Computed values

According to vdW-DF3-opt2, PbF2 (space group Fm-3m) has an average volume per atom of 17.4 Å3/atom. Experiment gives it a volume of 18.02 Å³/atom (diffraction).
According to rev-vdW-DF2, hexagonal Laves phase NbFe2 has an average volume per atom of 12.6 Å3/atom.
According to r2SCAN-L, 2H-MoSe2 (space group P63/mmc) has an average volume per atom of 21.9 Å3/atom.
At the HSE06+D3 level, scheelite CaWO4 shows an average volume per atom of 12.7 Å3/atom. Experiment gives CaWO4 (I41/a) a volume of 13.04 Å³/atom (298 K, diffraction).
At the MS2 level, Rb2Cu2TiS4 (space group P42/mcm) shows an average volume per atom of 22.9 Å3/atom. When it is measured, the volume is 22.95 Å³/atom (153 K, diffraction).
At the r2SCAN+rVV10 level, Ni2P (space group P-62m) shows an average volume per atom of 10.8 Å3/atom. In experiments on it, the volume is 11.17 Å³/atom (diffraction).
At the BLYP level, covellite CuS (space group P63/mmc) shows an average volume per atom of 18.5 Å3/atom. Experimentally, it has a volume of 17.01 Å³/atom (diffraction).
According to r2SCAN+rVV10, scheelite-type NaIO4 (space group I41/a) has an average volume per atom of 13.5 Å3/atom. As measured, NaIO4 (I41/a) has a volume of 14.18 Å³/atom (diffraction).
According to RPBE, hexagonal MnPtGa has an average volume per atom of 15.6 Å3/atom. When it is measured, the volume is 15.08 Å³/atom (diffraction).
According to B3LYP, ScCu2 (space group I4/mmm) has an average volume per atom of 15.7 Å3/atom.
According to r2SCAN+rVV10, Na2O (space group Fm-3m) has an average volume per atom of 13.7 Å3/atom. In experiments on it, the volume is 14.25 Å³/atom (diffraction).
According to r2SCAN+D3, CaBi2 (space group Cmcm) has an average volume per atom of 30.4 Å3/atom. Experiment gives it a volume of 30.82 Å³/atom (diffraction).